NpB2 (P6/mmm): calculated and measured properties

Net moment
- expt.: 0.1 μB (saturation moment per atom, AlB2 type, approximate, magnetization)
- calculated, PBEsol: 0 μB/atom
- calculated, rMS-RPBEl: 0 μB/atom
- calculated, PBEsol+SOC: 0 μB/atom
- calculated, AM05: 0 μB/atom
- calculated, LDA: 0 μB/atom
- calculated, r²SCAN: 0.96 μB/atom
- calculated, HSE06: 0 μB/atom
- calculated, PBE: 0 μB/atom

Lattice constant c
- expt.: 3.975 Å (hexagonal)
- calculated, PBEsol: 3.957 Å

Volume
- expt.: 11.49 Å³/atom (diffraction)
- calculated, PBE: 10.91 Å³/atom
- calculated, r²SCAN: 11.57 Å³/atom
- calculated, AM05: 10.29 Å³/atom
- calculated, HSE06: 12.03 Å³/atom
- calculated, PET-OMat-S (machine-learned potential): 10.85 Å³/atom
- calculated, PBEsol: 10.42 Å³/atom
- calculated, rMS-RPBEl: 10.51 Å³/atom

Density
- expt.: 12.47 g/cm³ (hexagonal, theoretical density)
- calculated, PBE: 13.13 g/cm³
- calculated, r²SCAN: 12.37 g/cm³
- calculated, PBEsol: 13.74 g/cm³

Lattice constant a
- expt.: 3.165 Å (hexagonal)
- calculated, PBEsol: 3.02 Å